Task: estimate the GFN1-xTB (tight binding) result for AlAs3Ga3N (Pmm2).
Answer: lowest Γ-point phonon frequency excluding acoustic modes (imaginary reported as negative) 46.95 cm-1

Q: What does HSE give for Mg2Cd3SSe4 (Imm2)?
A: The computed lowest direct band-gap energy E_dir is 2.318 eV.

Q: What does r²SCAN give for SSc2 (P-3m1)?
A: The DOS within ~0.2 eV of EF is 1.002 states/eV per atom, the ⟨vF⟩ is 2.328 10⁵ m/s, the direction-averaged Drude plasma frequency is 2.951 eV, the ωp (basal plane) is 2.850 eV, the bare c-axis plasma frequency ωp,c is 3.145 eV and the orientationally averaged ρλ figure of merit is 15.93 10⁻¹⁶ Ω m².

Task: estimate the HSE result for As4Be2Ca3Cu2 (P-3m1) (remark: without LO-TO splitting).
Answer: maximum zone-center phonon frequency (no LO-TO splitting) 490 cm-1

Q: What does GGA-PBEsol give for Al3As2InP2 (R3m) (at a pressure of 2 GPa) (remark: without LO-TO splitting)?
A: The maximum zone-center phonon frequency (no LO-TO splitting) is 457 cm-1.

Q: What does r²SCAN give for SiSn (P3m1) (+1.2% biaxial strain in the (10-10) plane)?
A: The atomic volume is 28 A^3/atom.

Task: estimate the WC result for Nb3Pt2Ta5 (Amm2).
Answer: DOS within ~0.4 eV of EF 1.034 states/eV per atom

Q: What does GGA-PBEsol give for LiKHgTe (F-43m)?
A: The lowest Γ-point phonon frequency excluding acoustic modes (imaginary reported as negative) is 49.54 cm-1 and the birefringence (ne − no) is 0.000.

Task: estimate the GGA-PBEsol result for F2LaLu3N2Se2 (Cm) (biaxially strained by -0.5% in the (010) plane).
Answer: atomic volume 18 A^3/atom

Q: What does GGA-PBEsol give for GeMg2Si3Sr2Zn2 (C2)?
A: The DOS within ~0.2 eV of EF is 0.273 states/eV per atom, the arithmetic mean of the Voigt and Reuss shear moduli is 38.37 GPa, the E_VRH is 94.94 GPa, the Poisson's ratio (Hill) is 0.237, the longitudinal sound speed in the polycrystalline material is 5.175 km s⁻¹ and the isotropic aggregate VS is 3.038 km s⁻¹.

Task: estimate the HSE result for θ-manganese mononitride (I4/mmm).
Answer: DOS within ~0.4 eV of EF 0.205 states/eV per atom and largest on-site spin moment 3.737 μ_B
Experimentally, MnN (theta-MnN, tetragonally distorted NaCl type, I4/mmm) has an ordered moment of 3.3 μB (for Mn, 300 K, neutron powder diffraction).

Q: What does vdW-DF3-opt1 give for Ag2S2Sr (P-3m1)?
A: The arithmetic mean of the Voigt and Reuss shear moduli is 25.86 GPa, the E_VRH is 68.60 GPa, the elastic tensor component C11 is 107.5 GPa, the elastic tensor component C12 is 47.21 GPa and the elastic tensor component C13 is 45.96 GPa.

Q: What does LDA give for Ag2AlLa2 (Immm) (remark: without LO-TO splitting)?
A: The maximum zone-center phonon frequency (no LO-TO splitting) is 263 cm-1.

Task: estimate the PET-OMat-S+D3(BJ) (machine-learned potential) result for chalcopyrite zinc tin diphosphide (I-42d) (biaxially strained by +1% in the (001) plane).
Answer: average κL at 300 K 37.42 W/m-K, basal-plane (⊥ c) lattice thermal conductivity at T = 300 K 37.23 W/m-K, c-axis component of the lattice thermal conductivity tensor at 300 K 37.79 W/m-K and directionally averaged lattice thermal conductivity at 300 K without isotope scattering 42.92 W/m-K
As measured, unstrained ZnSnP2 (I-42d) has a thermal conductivity of 4.2 W/(m K) (polycrystal, 300 K, flash thermal diffusivity).

Task: estimate the HSE12s result for Ir3Ru (Pm-3m) (remark: doubtful).
Answer: ⟨vF⟩ 7.955 10⁵ m/s

Task: estimate the r²SCAN result for InMo3 (Pm-3n) (remark: without LO-TO splitting).
Answer: maximum zone-center phonon frequency (no LO-TO splitting) 240 cm-1